{"formula": "LiGdHfO4", "sg": "Pnma", "xc": "r²SCAN", "remark": "the magnetic order is undecided", "maximum local magnetic moment [Bohr magnetons]": 6.86, "spontaneous magnetization [T]": 0.00, "energy change from FM to the most stable non-FM ordering [meV per magnetic atom]": -1}
{"formula": "ReMo5SrK9O24", "sg": "P1", "xc": "HSE", "theoretical E_g [eV]": 4.95}
{"formula": "BiCu8", "sg": "P-1", "xc": "r²SCAN", "theoretical E_g [eV]": 0.00}
{"formula": "Ge2NbO6", "sg": "P21/c", "xc": "r²SCAN", "volume [Å³/atom]": 10.1}
{"formula": "rhombohedral LaAlO3", "sg": "R-3c", "expt.": "band gap 5.6 eV (single crystal, optical measurement)", "xc": "HSE", "theoretical smallest direct gap [eV]": 5.38}
{"formula": "InPtSi2", "sg": "P-1", "xc": "r²SCAN", "ΔE_f [eV per atom]": -0.33}
{"formula": "MnCaGeO5", "sg": "C2/c", "xc": "r²SCAN", "ρ [g/cc]": 4.52, "energy above the convex hull of competing phases [meV per atom]": 9, "cohesive energy per atom [eV per atom]": 5.27}
{"formula": "Al2Hf3N5", "sg": "P3m1", "xc": "r²SCAN", "ΔE_f [eV per atom]": -1.31}
{"formula": "(110)-oriented ordered LiIn0.5Ga0.5Se2 surface", "sg": "I-4", "xc": "r²SCAN+rVV10", "surface energy σ [J m⁻²]": 0.56}
{"formula": "Os6Hf2B", "sg": "Fm-3m", "xc": "r²SCAN", "ΔE_f [eV per atom]": -0.28}
{"formula": "Sr4SiSe2", "sg": "C2/m", "xc": "r²SCAN", "ρ [g/cc]": 3.90, "energy above the convex hull of competing phases [meV per atom]": 58, "cohesive energy per atom [eV per atom]": 3.91, "DOS(E_F) [per eV per atom]": 0.02}
{"formula": "Cu2RuTe3", "sg": "C2/m", "xc": "r²SCAN+rVV10", "magnetic moment [μ_B/atom]": 0.00}
{"formula": "Fe6Ge2Si", "sg": "P-62m", "xc": "r²SCAN", "maximum local magnetic moment [Bohr magnetons]": 2.64, "spontaneous magnetization [T]": 1.40, "Fermi-level spin polarization magnitude [%]": 52, "energy change from FM to the most stable non-FM ordering [meV per magnetic atom]": 50}
{"formula": "NbSnF6", "sg": "P4_2/nmc", "xc": "r²SCAN+rVV10", "volume [Å³/atom]": 13.7}
{"formula": "Ga6FeLa2", "sg": "Fm-3m", "case": "double counting: fixed, bands: r2scan, kelvin: 600", "xc": "r²SCAN+DMFT at 600 K with a fixed double counting, paramagnetic", "paramagnetic DMFT band gap [eV]": 0.0, "largest dynamically screened local magnetic moment along a single axis in the paramagnetic phase (DMFT) [Bohr magnetons]": 1.45, "highest DMFT-calculated instantaneous local moment along the quantization axis [Bohr magnetons]": 2.16}
{"formula": "PdTi2BaAs4", "sg": "Cmcm", "xc": "r²SCAN", "volume [Å³/atom]": 21.4}
{"formula": "NaLiTi2H2F12", "sg": "C2/c", "xc": "HSE", "theoretical smallest direct gap [eV]": 6.88}
{"formula": "K2Na2CdP2", "sg": "R-3m", "xc": "r²SCAN", "ΔE_f [eV per atom]": -0.43}
{"formula": "Cu3PdSbSe5", "sg": "Pma2", "xc": "r²SCAN+rVV10", "volume [Å³/atom]": 21.2}
{"formula": "(001)-oriented Co2Ni2LaCa3N4 surface", "sg": "P-4", "xc": "r²SCAN", "surface energy σ [J m⁻²]": 1.40}
{"formula": "(12-1)-oriented Ti3Cu4O8 surface", "sg": "P2/m", "xc": "r²SCAN", "surface energy σ [J m⁻²]": 0.38}
{"formula": "Zn2CuCoMgAs3", "sg": "R-3m", "xc": "r²SCAN+rVV10", "volume [Å³/atom]": 16.9}
{"formula": "Ge3Sb2Se3", "sg": "Pm-3m", "case": "start: HSE06", "xc": "G₀W₀@HSE06 with spin-orbit coupling", "G0W0 class margin [eV]": 0.74}
{"formula": "Sc2SiTe5", "sg": "P-1", "xc": "r²SCAN+rVV10", "ΔE_f [eV per atom]": -0.84}